First-principles data

layered hexagonal AlN, +2.4% uniaxial strain along [0001] | DFT (PBE) | atomic volume 10.1 Å³/atom; vs measured: unstrained AlN (P63mc): volume = 10.43 Å³/atom (diffraction)
Ba2AlTaSe6 (P4/mmm) | PET-OMat-S (machine-learned potential) | G_VRH 30.40 GPa | Young's modulus (Voigt–Reuss–Hill average) 77.38 GPa | C11 113.1 GPa | C12 33.56 GPa | C13 35.39 GPa | C33 81.27 GPa
orthorhombic SnHfS3 (Pnma), -3% uniaxial strain along [010] | DFT (PBEsol) | first-shell Hf bond distance (max.) 2.551 Å | average lateral strain 0.841 %
orthorhombic In2Al3P2As3 (Imm2) | revPBE+D3(BJ) | electron effective mass 0.12 m_e
TaSi3C4 (P3m1) | GFN1-xTB (tight binding) | N(E) within ~0.4 eV of EF 0.263 states/eV per atom
cubic Ru4N (Pm-3m) | DFT (PBE) | atomic volume 12.7 Å³/atom
orthorhombic Li2Rh2NiSi2 (Pbam) | DFT (PBE) | atomic volume 13.5 Å³/atom
NiSe, sheet, +2% biaxial strain in its plane | DFT (PBEsol) | N(E) within ~0.2 eV of EF 1.181 states/eV per atom | total energy per atom referenced to zero strain 2.446 meV atom⁻¹ | avg. in-plane σ2D (tension > 0) 0.755 N/m
monoclinic In4GaAlN6 (Cm), +2% uniaxial strain along [001], other dimensions held | HSE06@PBE | theoretical band-gap energy 1.22 eV
BaCuF4 (Cmc21), -1% uniaxial strain along [001] | DFT (PBEsol) | first-shell Cu bond distance (max.) 2.175 Å | average lateral strain 0.326 %
In2SeS, sheet, +4% uniaxial strain in its plane, at right angles to a shortest lattice vector, other dimensions held | PBE0@PBE | theoretical minimum direct energy gap 2.939 eV
c-BP, -2% uniaxial strain along [110] | PBE+D3(BJ) | total energy per atom referenced to zero strain 5.737 meV atom⁻¹ | uniaxial stress (tension positive) -7.993 GPa
orthorhombic Ba2ZrTiO6 (Pmm2), +0.75% uniaxial strain along [001] | hybrid DFT (HSE06) | theoretical band-gap energy 3.90 eV; vs measured: unstrained Ba2ZrTiO6 (alloy, Pm-3m): band gap = 3.3 eV (diffuse reflectance)
orthorhombic BiScO3 (Pnma) | SevenNet-l3i5+D3(BJ) (machine-learned potential) | formation enthalpy -2.46 eV/atom
rhombohedral HgSn3S4 (R-3m) | DFT (PBE) | theoretical band-gap energy 0.00 eV
wolframite NiWO4, +3% uniaxial strain along [100], other dimensions held | r2SCAN+rVV10 (remark: not the ground state) | magnetic moment 0.33 Bohr magnetons per atom